Relaxed structures from a DFT study of Cl on As's site in AlAs (F-43m)

They can include metastable forms and reference structures, such as a clean host or a free molecule. Learned potentials proposed many of the starting structures, and made any amorphous part.

A periodic cell (Al27As26Cl, charge +2), relaxed in DD-RSH-CAM:
54
Lattice="-8.5181 0 8.5181 0 8.5181 8.5181 -8.5181 8.5181 0" pbc="T T T"
Al -2.855 5.671 2.857
Al -5.583 8.392 2.949
Al -0.197 3.02 3.034
As -4.27 4.252 4.265
As -7.139 7.085 4.264
As -9.959 9.891 4.281
Al -2.85 2.844 5.688
Al -5.676 5.671 5.682
Al -0.02 5.672 5.694
Al -8.509 8.514 5.72
Al -2.847 8.489 5.687
Al -5.691 11.329 5.723
As -7.154 4.261 7.091
As -9.953 7.094 7.098
As -4.266 7.086 7.106
As -12.774 9.889 7.094
As -7.106 9.929 7.127
As -9.945 12.769 7.108
Al -5.515 3.003 8.349
Al -0.113 8.389 8.416
Al -8.52 5.712 8.531
Al -11.332 8.513 8.54
Al -5.684 8.501 8.522
Al -8.529 11.347 8.526
Al -2.886 11.331 8.528
Al -5.695 14.147 8.534
Al -11.36 14.188 8.515
As -9.962 4.263 9.897
As -12.787 7.084 9.911
As -7.108 7.11 9.945
Cl -15.61 9.813 9.938
As -9.928 9.928 9.947
As -4.288 9.929 9.943
As -7.107 12.751 9.945
As -12.774 12.777 9.989
As -9.944 15.603 9.978
Al -2.881 8.515 11.349
Al -5.696 5.709 11.356
Al -8.531 8.501 11.369
Al -11.331 11.331 11.361
Al -5.686 11.347 11.366
Al -8.518 14.149 11.357
As -9.948 7.085 12.785
As -7.109 9.929 12.764
As -12.787 9.956 12.783
As -15.58 12.78 12.801
As -9.953 12.774 12.787
As -12.781 15.612 12.787
Al -5.702 8.514 14.168
Al -8.524 11.332 14.165
Al -11.367 14.189 14.202
As -9.946 9.959 15.625
As -12.781 12.773 15.617
As -15.59 15.601 15.624

A periodic cell (Al27As26Cl, charge +1, net moment 1 μB), relaxed in DD-RSH-CAM:
54
Lattice="-8.5181 0 8.5181 0 8.5181 8.5181 -8.5181 8.5181 0" pbc="T T T"
Al -2.846 5.668 2.857
Al -5.607 8.379 2.923
Al -0.155 2.992 2.99
As -4.27 4.254 4.267
As -7.133 7.079 4.277
As -9.951 9.922 4.272
Al -2.847 2.841 5.689
Al -5.678 5.669 5.69
Al -0.018 5.669 5.686
Al -8.522 8.523 5.703
Al -2.848 8.497 5.686
Al -5.692 11.34 5.702
As -7.144 4.27 7.089
As -9.956 7.102 7.095
As -4.268 7.096 7.109
As -12.782 9.92 7.101
As -7.106 9.935 7.116
As -9.946 12.774 7.11
Al -5.545 2.986 8.384
Al -0.085 8.381 8.448
Al -8.529 5.703 8.523
Al -2.848 5.671 8.521
Al -11.351 8.521 8.53
Al -5.686 8.51 8.525
Al -8.531 11.348 8.524
Al -2.864 11.341 8.526
Al -5.692 14.159 8.529
As -9.964 4.274 9.907
As -12.774 7.075 9.919
As -7.11 7.106 9.944
Cl -15.605 9.681 9.932
As -9.94 9.934 9.947
As -4.277 9.936 9.942
As -7.106 12.755 9.945
As -12.773 12.788 9.979
As -9.954 15.6 9.973
Al -5.69 5.702 11.364
Al -8.53 8.51 11.366
Al -2.864 8.525 11.36
Al -11.352 11.339 11.363
Al -5.683 11.348 11.369
Al -8.522 14.159 11.36
As -9.945 7.095 12.784
As -12.8 9.938 12.772
As -7.11 9.934 12.775
As -15.594 12.79 12.8
As -9.952 12.772 12.786
As -12.779 15.62 12.79
Al -5.693 8.521 14.187
Al -8.528 11.341 14.185
Al -11.369 14.189 14.203
As -9.935 9.939 15.634
As -12.784 12.769 15.619
As -15.6 15.596 15.613

A periodic cell (Al27As26Cl), relaxed in DD-RSH-CAM:
54
Lattice="-8.5181 0 8.5181 0 8.5181 8.5181 -8.5181 8.5181 0" pbc="T T T"
Al -2.823 2.841 0.017
Al -5.677 2.824 2.855
Al -2.809 5.625 2.866
Al -11.28 8.608 2.866
Al -5.562 8.187 2.975
As -9.753 10.115 4.075
As -4.252 4.228 4.281
As -7.139 7 4.348
Al -0.028 5.629 5.647
Al -8.547 8.607 5.604
Al -8.518 2.84 5.708
Al -5.667 5.621 5.727
Al -11.366 5.727 5.685
Al -2.853 8.511 5.681
Al -11.363 11.286 5.687
Al -14.184 8.61 5.769
As -7.166 4.319 7.118
As -4.27 7.101 7.105
As -9.999 7.244 7.053
As -7.101 9.949 7.088
As -9.959 12.749 7.091
As -12.978 10.116 7.298
Al -8.662 16.697 8.391
Al -2.887 5.627 8.504
Al -8.592 5.802 8.46
Al -5.687 8.533 8.524
Al -11.449 8.609 8.503
Al -8.534 11.345 8.517
Al -5.673 14.129 8.514
Al -6.107 3.077 8.948
As -9.931 4.319 9.889
As -12.71 7.005 9.91
As -7.108 7.124 9.943
As -9.965 9.949 9.949
As -4.249 9.946 9.94
As -7.106 12.748 9.946
Cl -15.651 8.967 9.965
As -12.802 12.846 10
As -10.023 15.516 9.981
Al -8.099 3.074 10.944
Al -5.622 5.81 11.43
Al -8.528 8.533 11.363
Al -11.393 11.363 11.351
Al -8.537 14.129 11.38
As -12.836 9.908 12.735
As -9.947 7.103 12.781
As -7.112 9.947 12.8
As -15.568 12.847 12.77
As -9.982 12.752 12.817
As -12.731 15.767 12.838
Al -14.217 11.364 14.179
As -15.587 15.522 15.548
As -12.75 12.754 15.59
As -9.905 9.902 15.665

A periodic cell (Al27As26Cl, charge -1, net moment 1 μB), relaxed in DD-RSH-CAM with forces of up to 0.12 eV/Å left:
54
Lattice="-8.5181 0 8.5181 0 8.5181 8.5181 -8.5181 8.5181 0" pbc="T T T"
Cl -7.631 9.871 2.412
Al -2.848 5.661 2.847
Al -8.508 5.776 2.775
Al -11.286 8.506 2.78
Al -0.279 3.034 3.217
As -7.023 7.12 4.23
As -4.288 4.269 4.27
As -10.106 9.935 4.44
Al -5.711 5.66 5.715
Al -0.03 5.717 5.738
Al -8.495 8.501 5.662
Al -2.849 8.516 5.706
Al -5.677 11.344 5.694
Al -2.953 2.875 5.792
As -7.062 4.166 7.127
As -9.896 7.041 7.074
As -4.257 7.079 7.117
As -12.789 9.836 7.061
As -7.104 9.932 7.108
As -9.969 12.8 7.149
Al -8.081 0.402 8.333
Al -8.473 5.616 8.497
Al -11.332 8.47 8.473
Al -5.675 8.503 8.521
Al -14.56 10.738 8.461
Al -8.531 11.353 8.526
Al -11.372 14.207 8.615
As -12.946 12.594 9.789
As -9.776 15.785 9.797
As -12.744 7.05 9.9
As -7.104 7.076 9.931
As -9.962 9.92 9.922
As -4.253 9.936 9.936
As -7.097 12.789 9.924
As -9.932 4.241 9.951
Al -8.523 8.511 11.344
Al -14.057 8.558 11.31
Al -11.415 11.391 11.285
Al -5.687 11.354 11.35
Al -14.18 14.104 11.271
As -9.926 12.805 12.667
As -12.733 15.548 12.651
As -9.953 7.103 12.779
As -7.097 9.925 12.766
As -12.741 9.963 12.796
As -15.612 12.849 12.86
Al -8.534 11.409 14.147
Al -11.328 14.178 14.135
Al -14.135 16.956 14.088
As -9.927 9.966 15.57
As -12.742 12.773 15.593
As -15.558 15.608 15.567
Al -11.344 11.332 17.021
Al -14.185 14.171 16.999

A periodic cell (Al27As26Cl, charge -2), relaxed in DD-RSH-CAM:
54
Lattice="-8.5181 0 8.5181 0 8.5181 8.5181 -8.5181 8.5181 0" pbc="T T T"
Cl -7.967 9.781 2.406
Al -2.87 5.672 2.845
Al -8.468 5.821 2.798
Al -11.288 8.515 2.797
Al -0.362 3.049 3.217
As -6.943 7.233 4.133
As -4.314 4.291 4.289
As -10.173 9.956 4.503
Al -8.47 8.499 5.607
Al -8.483 2.902 5.693
Al -5.794 5.682 5.707
Al -2.871 8.517 5.684
Al -8.536 14.205 5.711
Al -3.018 2.898 5.852
As -9.835 7.025 7.054
As -4.265 7.066 7.097
As -12.804 9.817 7.116
As -7.103 9.936 7.093
As -6.96 4.074 7.224
As -9.976 12.815 7.151
Al -8.132 0.372 8.345
Al -8.424 5.575 8.473
Al -11.29 8.429 8.45
Al -5.673 8.497 8.505
Al -2.831 11.327 8.495
Al -8.527 11.359 8.519
Al -11.378 14.222 8.633
Al -14.475 10.444 8.784
As -12.898 12.613 9.803
As -9.796 15.777 9.798
As -9.959 4.271 9.934
As -12.726 7.05 9.888
As -7.1 7.076 9.931
As -9.957 9.924 9.919
As -4.26 9.935 9.936
As -7.093 12.797 9.924
Al -14.026 8.89 10.947
Al -8.519 8.514 11.347
Al -11.373 11.428 11.318
Al -14.154 14.108 11.263
Al -5.687 11.358 11.358
As -9.855 12.816 12.694
As -12.729 15.548 12.671
As -9.951 7.095 12.776
As -7.089 9.921 12.783
As -12.73 9.966 12.764
As -15.615 12.814 12.809
Al -11.3 14.171 14.138
Al -14.134 16.951 14.117
Al -14.181 11.333 14.183
As -9.944 9.956 15.551
As -12.744 12.77 15.579
As -15.575 15.583 15.561
Al -14.167 14.177 16.996

A periodic cell (Al27As26Cl, charge -4, net moment 2 μB), relaxed in DD-RSH-CAM:
54
Lattice="-8.5181 0 8.5181 0 8.5181 8.5181 -8.5181 8.5181 0" pbc="T T T"
Cl -8.038 10.094 2.353
Al -5.672 2.851 2.845
Al -8.489 5.779 2.812
Al -11.29 8.492 2.812
Al -2.803 5.637 2.865
Al -0.548 3.25 3.389
As -6.991 7.25 4.104
As -4.313 4.303 4.301
As -10.194 9.898 4.506
Al -0.037 5.625 5.628
Al -8.49 8.49 5.606
Al -8.469 2.855 5.736
Al -5.815 5.725 5.685
Al -3.01 2.873 5.841
As -9.845 7.033 7.061
As -4.243 7.086 7.076
As -12.83 9.824 7.146
As -7.098 9.945 7.072
As -9.986 12.818 7.143
As -6.944 4.102 7.204
Al -8.42 5.582 8.45
Al -11.313 8.418 8.465
Al -5.657 8.506 8.492
Al -16.513 8.79 8.513
Al -8.528 11.368 8.505
Al -11.358 14.245 8.644
Al -14.52 10.507 8.826
As -12.863 12.636 9.794
As -9.785 15.771 9.835
As -9.945 4.301 9.88
As -12.696 7.019 9.913
As -7.077 7.077 9.921
As -9.943 9.918 9.906
As -4.241 9.942 9.935
As -7.081 12.8 9.913
Al -14.204 8.793 10.826
Al -8.506 8.515 11.343
Al -11.4 11.384 11.318
Al -14.115 14.108 11.264
As -12.798 9.886 12.682
As -9.864 12.757 12.72
As -12.73 15.548 12.691
As -9.945 7.136 12.777
As -7.067 9.914 12.781
As -15.557 12.823 12.772
Al -14.157 11.32 14.127
Al -11.301 14.15 14.149
Al -11.37 8.585 14.199
Al -14.143 16.932 14.151
As -15.603 15.533 15.524
As -9.85 9.877 15.636
As -12.738 12.727 15.579
Al -11.291 11.314 16.998
Al -14.146 14.192 16.978

A periodic cell (Al27As26Cl, charge -3, net moment 1 μB), relaxed in DD-RSH-CAM:
54
Lattice="-8.5181 0 8.5181 0 8.5181 8.5181 -8.5181 8.5181 0" pbc="T T T"
Cl -8.041 9.861 2.388
Al -5.684 2.852 2.847
Al -2.862 5.681 2.849
Al -8.485 5.801 2.808
Al -11.288 8.51 2.805
Al -0.409 3.091 3.249
As -6.966 7.245 4.112
As -4.32 4.311 4.3
As -10.196 9.964 4.527
Al -8.473 8.498 5.605
Al -8.479 2.877 5.73
Al -5.823 5.721 5.699
Al -0.017 5.683 5.697
Al -2.87 8.563 5.696
Al -3.047 2.899 5.88
As -9.843 7.025 7.051
As -4.256 7.076 7.089
As -7.104 9.939 7.093
As -6.955 4.097 7.221
As -12.837 9.823 7.151
As -9.984 12.828 7.152
Al -11.295 8.432 8.449
Al -8.425 5.58 8.473
Al -5.665 8.497 8.501
Al -16.549 8.818 8.462
Al -8.53 11.369 8.516
Al -11.371 14.247 8.656
Al -14.519 10.501 8.83
As -12.887 12.633 9.802
As -9.793 15.776 9.818
As -9.97 4.28 9.932
As -12.7 7.036 9.878
As -7.096 7.08 9.932
As -9.953 9.925 9.916
As -4.259 9.939 9.942
As -7.089 12.805 9.921
Al -14.144 8.815 10.856
Al -11.401 11.404 11.32
Al -14.152 14.106 11.267
Al -8.519 8.518 11.351
As -12.781 9.906 12.704
As -9.861 12.774 12.709
As -12.73 15.545 12.684
As -9.956 7.114 12.787
As -7.083 9.922 12.786
As -15.613 12.804 12.808
Al -11.3 14.15 14.141
Al -14.135 16.95 14.131
Al -14.167 11.303 14.156
As -15.568 15.558 15.539
As -9.876 9.898 15.615
As -12.737 12.734 15.573
Al -11.32 11.301 17.005
Al -14.15 14.175 16.984
